Computed values

| formula | symmetry | system | lab value | functional | remark | V/N [A^3/atom] |
|---|---|---|---|---|---|---|
| Ga8Te5Se3 | Pm | Pm ordered phase, 36% dissimilar pairs | - | PET-OMat-S+D3(BJ) (machine-learned potential) | - | 27.9 |
| tin titanium sulfide Sn2TiS6 | P-31m | - | - | r²SCAN+rVV10 | - | 22.1 |
| Co-In compound CoIn8 | P-62m | -0.75% biaxial strain parallel to (0001) | - | DFT-PBEsol | - | 22.7 |
| InBi | P-6m2 | - | InBi (P4/nmm): volume 29.88 Å³/atom (diffraction) | r²SCAN+D3(BJ) | doubtful: it relaxed to a cell whose proportions differ from the given one's by over 8% | 28.7 |
| PdNiMgSrSi2 | P2/m | - | - | PET-OMat-S (machine-learned potential) | - | 18.7 |
| Si3Ge7 | I-4m2 | ε_[100] = +1.6%, uniaxial | - | PET-OMAD-S (machine-learned potential) | - | 22.0 |
| Ba2Pt2Pd2As3 | I-4m2 | - | - | PET-MAD-S 1.6 (machine-learned potential) | - | 22.0 |
| Pb3CdSe4 | P4/mmm | - | - | DFT-PBEsol | - | 27.1 |
| barium strontium oxide BaSr3O3 | Imm2 | -0.5% biaxial strain parallel to (001) | - | DFT-PBEsol | - | 26.9 |
| sodium silver indium selenide NaAgIn2Se4 | Aem2 | - | - | DFT-PBEsol | - | 28.9 |
| SnSb2O6 | C2/c | -1.6% biaxial strain in the (001) plane | - | MACE-MPA-0 (machine-learned potential) | - | 13.3 |
| C32H22CuN8O4S4 | P1 | at 2 GPa | C32H22CuN8O4S4 (P1) at ambient pressure: volume 11.68 Å³/atom (293 K, diffraction) | rVV10 | - | 10.1 |
| SnZr2SSe5 | Cm | +0.8% biaxial strain parallel to (001) | - | r²SCAN+D3(BJ) | - | 26.0 |
| MnFe6Ga6 | Immm | - | - | PET-OMat-S (machine-learned potential) | - | 13.8 |
| silicon diselenide | P-3m1 | - | SiSe2 (Ibam): volume 28.28 Å³/atom (diffraction) | r²SCAN+D3(BJ) | - | 21.5 |
| Fe-Ag-Ga compound Fe2AgGa3 | P4/mmm | - | - | HSE03 | doubtful: it relaxed to a cell whose proportions differ from the given one's by over 8% | 15.0 |